{"compound": "Ge4NF4Cl", "space_group": "Cm", "method": "DFT (LDA)", "remark": "doubtful: it relaxed to a cell whose proportions differ from the given one's by over 8%", "hole mass (harmonic mean over directions) [m_e]": 0.924}
{"compound": "InB5N3As3", "space_group": "Cm", "method": "DFT-PBEsol", "volume [Å³ per atom]": 12.1}
{"compound": "InGaAlSb3", "space_group": "P3m1", "method": "DFT-PBEsol", "volume [Å³ per atom]": 30.8}
{"compound": "YNiSb", "space_group": "F-43m", "method": "DFT (r2SCAN)", "volume [Å³ per atom]": 21.1, "observed": "volume = 20.96 Å³/atom (diffraction)"}
{"compound": "zinc-blende ZnSe", "space_group": "F-43m", "system": "+1% uniaxial strain along [111]", "method": "DFT-PBEsol", "lowest optical phonon at the zone centre (negative if imaginary) [cm⁻¹]": 206.4}
{"compound": "15R-ZnS", "space_group": "R3m", "method": "PET-MAD-S 1.6 (machine-learned potential)", "volume [Å³ per atom]": 19.6, "observed": "volume = 19.85 Å³/atom (15-layer polytype, diffraction)"}
{"compound": "Sn4SSe5Te2", "space_group": "P3m1", "system": "+3% biaxial strain in the (0001) plane", "method": "PBE+D3", "remark": "doubtful", "energy relative to the unstrained cell [meV/atom]": 11.14}
{"compound": "FeCoPdNi", "space_group": "Pmmm", "system": "-3% uniaxial strain along [100], other dimensions held", "method": "DFT-PBEsol", "remark": "doubtful", "energy relative to the unstrained cell [meV/atom]": 9.731}